{"compound": "Cd3SeTe2", "space_group": "P3m1", "system": "neutral Cd-site vacancy (next to 4 Te), 24-atom supercell", "method": "GGA-PBE", "average outward breathing displacement of the defect's nearest neighbours [Å]": -0.246, "largest atomic shift in the host crystal [Å]": 0.310}
{"compound": "beta-GaS", "method": "r2SCAN+D3(BJ)", "V/N [Å3/atom]": 22, "experiment": "volume = 21.57 Å³/atom (diffraction)"}
{"compound": "Mg3SSeTe(11-20) slab", "space_group": "P3m1", "system": "8.6 Å thick", "method": "GGA-PBEsol", "remark": "doubtful: it includes the strain energy of another functional's geometry", "surface formation energy [J/m²]": 0.5}
{"compound": "orthorhombic GeS", "space_group": "Pnma", "method": "r²SCAN", "remark": "doubtful: it includes the strain energy of another functional's geometry", "ΔE_f [eV per atom]": -0.2, "experiment": "formation enthalpy = -69 kJ/mol (298 K)"}